Calculated properties

When an atomically thin sheet of Pb2SSe is calculated with DFT-PBE (remark: doubtful), the m_e* is 0.13 m₀. When HfTiC (space group R3m) (+1.5% biaxial strain in the (10-10) plane) is calculated with DFT (LDA), the calculated bandgap is 0.00 eV. When NbW2MoSi8 (niobium tungsten molybdenum silicide) (space group Cmmm) (-3% (100) biaxial strain) is calculated with DFT-r2SCAN (remark: doubtful: the average over energy may be far from the value at the Fermi level itself, and can even change the other way), the average DOS within approximately ±0.4 eV of the Fermi level is 0.206 states/eV per atom. We ran PET-OMat-S (machine-learned potential) on GaBAsSb (space group R3m) and found that its bulk modulus is 74 GPa. We ran RPBE on K2PdBr4 (potassium tetrabromopalladate) (space group P4/mmm) and found that its m_e* is 1.01 m₀. We ran DFT-PBE on HfZrNb2N4 (hafnium zirconium niobium nitride) (space group Pmmm) (+2.25% (100) biaxial strain) and found that its average DOS within approximately ±0.2 eV of the Fermi level is 0.460 states/eV per atom, its E_strained − E_unstrained is 14.40 meV atom⁻¹ and its average in-plane stress (tensile positive) is 9.659 GPa. We ran PET-OMat-S (machine-learned potential) on CdZn5S6 (cadmium zinc sulfide) (space group Cm) (+0.8% (100) biaxial strain) and found that its V/N is 21.3 Å3/atom. When Ta2GeTe (space group Imm2) (-3% (010) biaxial strain) is calculated with CHGNet 0.3.0 (machine-learned potential) (remark: doubtful: it relaxed to a cell whose proportions differ from the given one's by over 8%), the E_strained − E_unstrained is 9.041 meV atom⁻¹ and the average in-plane stress (tensile positive) is -2.003 GPa. When CsKAgInCl6 (space group P4/nmm) is calculated with MS2 (remark: doubtful: it includes the strain energy of another functional's geometry), the energy relative to the F-43m ordering is -2.238 meV atom⁻¹. We ran DFT-HSE06 on an atomically thin sheet of HfSSe (using the PtSSe cell parameters) and found that its conduction band minimum below the vacuum level is 4.86 eV. Experimentally, unstrained TiO2 (anatase, I41/amd) has a hole mass of 0.8 m_e (298 K). We ran DFT-PBE on titania-II (space group Pbcn) (-1.5% (010) biaxial strain) and found that its m_h* (harmonic average over directions) is 1.187 m₀, its E_strained − E_unstrained is 5.464 meV atom⁻¹ and its average in-plane stress (tensile positive) is -5.316 GPa. When a sheet of Ni2SeTe (+2.4% uniaxial strain along a shortest lattice vector, other dimensions held) is calculated with rSCAN, the average DOS within approximately ±0.2 eV of the Fermi level is 0.846 states/eV per atom. We ran LDA (VWN) on WVS4 (tungsten vanadium sulfide) (space group P-6m2) and found that its average DOS within approximately ±0.2 eV of the Fermi level is 0.505 states/eV per atom and its largest atomic spin magnetic moment is 0.003 μ_B. Experiment gives unstrained GaN (P63mc) a highest zone-centre phonon of 692 cm⁻¹ (300 K, inelastic x-ray scattering). When GaN (gallium(III) nitride) (space group F-43m) (using the FeN cell parameters) is calculated with PET-MAD-S 1.6 (machine-learned potential) (remark: without LO-TO splitting), the highest optical phonon frequency at Γ is 753 1/cm. We ran DFT-PBE on Mg6SiO8 (space group P63mc) and found that its calculated smallest valence-to-conduction band gap at the same k-point is 0.579 eV. Experiment gives HfTiO4 (orthorhombic alpha-PbO2 type, disordered, Pbcn) a formation enthalpy of -2034 kJ/mol (powder, 298 K, oxide-melt solution calorimetry with tabulated oxide enthalpies). We ran DFT-PBE on HfTiO4 (hafnium titanate) (space group P-4m2) and found that its E_form is -3.13 eV per atom.